Calculated properties

crystal & space group & case & theory & remark & result & experiment \\
\hline
Co7V & P-6m2 & - & DFT (LDA) & doubtful & density of states N(E) averaged over approximately EF ± 0.4 eV 1.231 states/eV per atom; spin polarization P close to the Fermi level -18.99 %; maximum spin magnetic moment on a single atom 1.417 μB & - \\
NiInGe & F-43m & neutral vacant In site, periodic cell with 24 atoms & BEEF-vdW & - & density of states N(E) averaged over approximately EF ± 0.4 eV 0.487 states/eV per atom & - \\
Co4TaYB4 & P4/mmm & neutral vacant Ta site, periodic cell with 40 atoms & OFR2 & - & density of states N(E) averaged over approximately EF ± 0.4 eV 0.492 states/eV per atom & - \\
CaAu2Zn2Ga2 & R-3m & - & mBEEF & - & density of states N(E) averaged over approximately EF ± 0.4 eV 0.340 states/eV per atom & - \\
CoV & Pm-3m & - & DFT-r2SCAN & - & density of states N(E) averaged over approximately EF ± 0.4 eV 0.675 states/eV per atom; spin polarization P close to the Fermi level 72.09 %; maximum spin magnetic moment on a single atom 1.548 μB & - \\
MgLi6Na9 & Pm-3m & two solute atoms far from each other & HSEsol & - & density of states N(E) averaged over approximately EF ± 0.4 eV 0.436 states/eV per atom & - \\
Nb5Si2P & Fmmm & Zn-on-Si substitution, 1 in every 8 substituted & HISS & - & density of states N(E) averaged over approximately EF ± 0.4 eV 0.348 states/eV per atom & - \\
WZrO4 & I41/amd & neutral Ne interstitial defect, periodic cell with 24 atoms & r²SCAN+SOC & - & density of states N(E) averaged over approximately EF ± 0.4 eV 0.599 states/eV per atom & - \\
A15 Mo3Ge & Pm-3n & - & optPBE-vdW & - & density of states N(E) averaged over approximately EF ± 0.4 eV 0.518 states/eV per atom & - \\
Ga4Mn & R-3m & - & DFT-r2SCAN & - & density of states N(E) averaged over approximately EF ± 0.4 eV 0.246 states/eV per atom; maximum spin magnetic moment on a single atom 1.966 μB & Ga4Mn (cubic PtHg4 type, Im-3m): ordered moment = 0.8 μB (for Mn, 1.5 K, neutron powder diffraction) \\
Mo3Rb2As3 & P-6m2 & - & r²SCAN+D3(BJ)-ATM & - & density of states N(E) averaged over approximately EF ± 0.4 eV 0.500 states/eV per atom & - \\
In4Ni2Mg & R-3m & Co-on-Ni substitution, 1 in every 8 substituted & GAM & - & density of states N(E) averaged over approximately EF ± 0.4 eV 0.596 states/eV per atom & - \\